compound; symmetry; case; functional; remark; result
Mo₃Cr₂₃Fe₂Zn₂; Amm2, orthorhombic; -; DFT-PBEsol; -; "density ρ 8.14 g/cm^3; decomposition energy ΔE_d (compound minus competing phases) 73 meV atom⁻¹; N(E_F) 0.63 per eV per atom"
Li₂CaZrF₈; I-4, tetragonal; ion: Mn2+; a hybrid's calculation of manganese's light (HSE06 ΔSCF on r²SCAN+U's structure, scaled to measurement); -; emission energy E_em of Mn²⁺ 2.54 eV
Ga2Mo3O12; Ia-3d; (100) surface; r²SCAN+U; -; "ΔE_ads(H₂O) at a metal/metalloid cation site -1.03 eV; relative energy of adsorption ΔE_ad(H₂O) − ΔE_ad(NH₃) at a surface metal or metalloid ion 0.32 eV"
KTl4In5Se10; I4/mcm; -; r²SCAN+rVV10; -; atomic volume 27.9 Å3/atom
Ta₅Ni₁₃Pd₂; I4/m, tetragonal; element: Pd; DFT-r2SCAN; -; "specific surface energy of the easiest face in its most favourable termination 2.07 J/m^2; work function of the most stable termination of the lowest-energy surface 4.39 eV; exposed Pd fraction on the most stable surface (top view) 97 %"
SbB₃Se₆; P-1, triclinic; -; G₀W₀@r²SCAN (with r²SCAN's spin-orbit coupling added); -; "calculated direct QP gap (G₀W₀+SOC) 3.28 eV; calculated energy difference between the lowest direct and fundamental quasiparticle gaps (G₀W₀ including spin–orbit coupling) 0.12 eV"
GdAgHg₄Cd₆Te₆Se₆; P1, triclinic; -; r²SCAN+rVV10; the magnetic order is undecided; magnetization M 0.29 μ_B/atom
Cr23C6-type Ni₂₀Al₃B₆ (1 0 0); -; NSP calculation; DFT-r2SCAN; -; surface energy σ 2.65 J/m^2
monoclinic LaTaO₄; -; Va_Ta⁰ defect; DFT-r2SCAN; -; net moment change per monovacancy (ΔM_vac) 1 μB
Li₂V₄O₁₁ (1 1 0); C2/m, monoclinic; -; r²SCAN+U+rVV10; -; surface energy σ 0.27 J/m^2
KVN₂; C2/c, monoclinic; -; r²SCAN+rVV10; -; "density ρ 2.65 g/cm^3; decomposition energy ΔE_d (compound minus competing phases) 177 meV atom⁻¹; energy of cohesion 4.67 eV/atom"
Y₂Co₃Si₆; P-3m1, trigonal; element: Si; r²SCAN, initial state alone; -; "mean initial-state E_B(Si 2p3/2) 99.29 eV; span of 2p3/2 core-level energies over all silicon sites without final-state effects 0.88 eV"
CsAlTe2; I-42d; Be on Al's site; r²SCAN, against HSE06's band edges; relaxed again to a volume 9% larger than its try's; "acceptor transition level of the dopant relative to the valence-band maximum 0.72 eV; depth ΔE of the deepest defect level from the closer of E_c and E_v 0.72 eV"
Zr₅Pd₆Sn₉; P222₁, orthorhombic; -; DFT-r2SCAN; -; "decomposition energy ΔE_d (compound minus competing phases) 32 meV atom⁻¹; N(E_F) 0.10 per eV per atom"
TlGa2(BO3)3; P-3c1; -; DFT-r2SCAN; -; ion-clamped dielectric constant (r²SCAN) 3.79
SrZr₂N₃ (01-11); P-3m1, trigonal; -; DFT-r2SCAN; -; surface energy σ 1.35 J/m^2